DFT-r2SCAN predicts that monoclinic Ca4TbO(BO3)3 (#8) (remark: without LO-TO splitting) has a maximum zone-center phonon frequency (no LO-TO splitting) of 1359 cm-1.

DFT-HSE06 predicts that hexagonal La2O3 (P-3m1) (remark: without LO-TO splitting) has a maximum zone-center phonon frequency (no LO-TO splitting) of 449 cm-1. Experiment gives it a highest zone-centre phonon of 408 cm⁻¹ (single crystal, Raman spectroscopy).

DFT-HSE06 gives monoclinic InVO4 (C2/m) (remark: without LO-TO splitting) a maximum zone-center phonon frequency (no LO-TO splitting) of 1005 cm-1. In the lab, InVO4 (Cmcm) shows a highest zone-centre phonon of 918 cm⁻¹ (Raman).

DFT-HSE06 gives orthorhombic LaGaO3 (#62) (remark: without LO-TO splitting) a maximum zone-center phonon frequency (no LO-TO splitting) of 709 cm-1.

DFT-r2SCAN gives monoclinic InTaO4 (#15) (remark: without LO-TO splitting) a maximum zone-center phonon frequency (no LO-TO splitting) of 797 cm-1. Experimentally, InTaO4 (P2/c) has a highest zone-centre phonon of 829 cm⁻¹ (powder, Raman scattering).

DFT-HSE06 predicts that beta-TaON (#14) (remark: without LO-TO splitting) has a maximum zone-center phonon frequency (no LO-TO splitting) of 857 cm-1. Measurements on it find a highest zone-centre phonon of 835 cm⁻¹ (powder, Raman at ambient conditions).

DFT-HSE06 gives monoclinic Ba2LaTaO6 (#12) (remark: without LO-TO splitting) a maximum zone-center phonon frequency (no LO-TO splitting) of 793 cm-1.

DFT-r2SCAN predicts that orthorhombic La2TiO5 (remark: without LO-TO splitting) has a maximum zone-center phonon frequency (no LO-TO splitting) of 826 cm-1.

DFT-HSE06 predicts that rhombohedral ordered LaGa0.125Al0.875O3 (#148) (remark: without LO-TO splitting) has a maximum zone-center phonon frequency (no LO-TO splitting) of 770 cm-1.

DFT-r2SCAN gives KTaO3 (Pm-3m) (remark: without LO-TO splitting) a maximum zone-center phonon frequency (no LO-TO splitting) of 531 cm-1. In the lab, it shows a highest zone-centre phonon of 546 cm⁻¹ (single crystal, 300 K, hyper-Raman scattering).

DFT-r2SCAN gives monoclinic Nd2NiCoO6 (#14) (remark: without LO-TO splitting) a maximum zone-center phonon frequency (no LO-TO splitting) of 574 cm-1.

DFT-r2SCAN predicts that RbYO2 (R-3m) (remark: without LO-TO splitting) has a maximum zone-center phonon frequency (no LO-TO splitting) of 476 cm-1.

r²SCAN+rVV10 predicts that Ba3AsP2 (P-62m) (remark: without LO-TO splitting) has a maximum zone-center phonon frequency (no LO-TO splitting) of 362 cm-1.

DFT-r2SCAN predicts that rhombohedral Ca3MoO6 (#148) (remark: without LO-TO splitting) has a maximum zone-center phonon frequency (no LO-TO splitting) of 778 cm-1.

DFT-HSE06 predicts that β-Ga2O3 (C2/m) (remark: without LO-TO splitting) has a maximum zone-center phonon frequency (no LO-TO splitting) of 768 cm-1. When it is measured, the highest zone-centre phonon is 766.7 cm⁻¹ (β, 298 K, Ag(10), highest Raman-active mode).

DFT-r2SCAN gives monoclinic TlAlSiO4 (#14) (remark: without LO-TO splitting) a maximum zone-center phonon frequency (no LO-TO splitting) of 1147 cm-1.